Simulation summary

compound & space group & case & theory & remark & computed band-gap energy [eV] & measured \\
\hline
ReMoS2Te2 & P3m1 & +2% biaxial strain in the (0001) plane & optB88-vdW & - & 0.0 & - \\
ordered Ge$_{1.5}$Si$_{1.5}$N$_4$ & C2, #5 & +2.4% (010) biaxial strain, out-of-plane dimension fixed & PBE & - & 2.2 & - \\
RbCdSb & P4/nmm, #129 & - & PBEsol & - & 0.0 & - \\
LaAs$_3$O$_8$ & Cm, #8 & pressurized to 3 GPa & r2SCAN+D3(BJ) & - & 1.3 & - \\
MoCSi & I4mm & +3% biaxial strain in the (001) plane, other dimensions held & PBEsol & - & 0.0 & - \\
PbSe & - & 2D sheet, in the SnSe lattice & HSE03 & - & 1.4 & - \\
Co$_2$Ti$_2$NiCuAl$_6$ & Pmm2, #25 & - & LDA & - & 0.0 & - \\
Hf$_2$ZrS$_5$Se & P3m1, #156 & (0001) biaxial strain, ε = +0.75% & GLLB-SC & - & 1.5 & - \\
AlN & P6$_3$/mmc, #194 & uniaxial [11-20] strain of +1.5% & GW (G0W0 from PBE) & - & 6.3 & unstrained AlN (P63mc): band gap 6.3 eV (direct) \\
ordered W$_{0.75}$Mo$_{0.25}$Se$_2$ & Pmm2, #25 & (010) biaxial strain, ε = +3% & rev-vdW-DF2 & - & 0.7 & - \\
TiAl$_2$ & Cmmm, #65 & uniaxial [010] strain of +2% & PBE & - & 0.0 & - \\
cubic Na$_3$PSe$_4$ & - & - & r2SCAN & - & 1.5 & - \\
MnFeCo$_2$Ni$_4$ & C2/m, #12 & - & PBEsol & - & 0.0 & - \\
PbZn$_3$S$_4$ & P3m1, #156 & - & r2SCAN & - & 1.0 & - \\
BeLa2Sb2S & P-6m2 & on the lattice of BeLa2Sb2Se & r2SCAN & - & 0.7 & - \\
FeSi-type RuGe & - & pressurized to 3 GPa & PBE0@PBE & doubtful: the step to a band edge, which was taken from another method's bands, may not hold here & 0.8 & RuGe (B20 cubic, P213) at ambient pressure: band gap 0.15 eV (ceramic, electrical resistivity) \\
PbSi3Ge4 & Amm2 & - & LDA & - & 0.0 & - \\
ordered Na$_{0.5}$Li$_{0.5}$Te & P6$_3$/mmc, #194 & - & PBE & - & 0.0 & - \\
VWO$_5$ & I4mm, #107 & - & WC & - & 0.0 & - \\
CuInSSe & I2$_1$2$_1$2$_1$, #24 & (001) biaxial strain, ε = -4.5% & PBE & - & 0.0 & unstrained CuInSSe (I-42d): band gap 1.25 eV (powder, diffuse reflectance) \\
Li4SiO4 & Cmcm & - & PBE0@PBE & - & 8.0 & - \\
GaAlO$_3$ & R3c, #161 & -3% (0001) biaxial strain, out-of-plane dimension fixed & HSE06@PBE & - & 6.0 & GaAlO3 (alloy, R-3c): band gap 6.45 eV (film, XPS energy-loss onset) \\
AgAuNi$_4$Sn$_4$ & Pm, #6 & uniaxial [010] strain of -2.4% & LDA & - & 0.0 & - \\
GeSb$_2$Te$_4$ & - & 2D sheet, uniaxial strain of +2% parallel to the shortest primitive vector, no Poisson relaxation & HSE06@PBE & - & 1.0 & - \\